NbTa2ZrN4 [No. 65], at 1.5 gigapascals; DFT-r2SCAN; maximum distance from N to its first-shell neighbors: 2.231 Å; ΔV/V: -0.469 %
ordered MgS0.5Se0.5 [No. 8]; SevenNet-0 (machine-learned potential); volume: 25.0 Å³ per atom
zinc-blende CdTe [F-43m], -0.75% biaxial strain in the (001) plane; Stillinger-Weber (force field) (remark: without LO-TO splitting); maximum zone-center phonon frequency (no LO-TO splitting): 171 1/cm [lab value: unstrained CdTe (F-43m): highest zone-centre phonon = 141 cm⁻¹ (Raman scattering)]
CoNi4Si10 [I4/m], +1.5% shear strain between [001] and [100]; DFT-r2SCAN; DOS within ~0.4 eV of EF: 0.197 states/eV per atom; E(ε) − E(0): 1.052 meV atom⁻¹; shear stress σs: 1.810 GPa
ordered Mg0.375Zn0.625O [No. 6], under uniaxial strain of -2% in the [001] direction; PET-OMAD-S+D3(BJ) (machine-learned potential); volume: 11.6 Å³ per atom
NiKO2 [No. 122]; PET-OMat-S (machine-learned potential); GH: 16.57 GPa; Young's modulus E in the Hill approximation: 45.06 GPa; c11: 110.5 GPa; c12: 40.82 GPa; c13: 43.95 GPa; c33: 49.32 GPa
Nb8MnOs6 [Cmm2]; DFT-PBE; ΔHf: -0.21 eV atom⁻¹
Ag2TaNbO6 [R3], at 6 GPa; PET-OMAD-S (machine-learned potential); volume: 11.6 Å³ per atom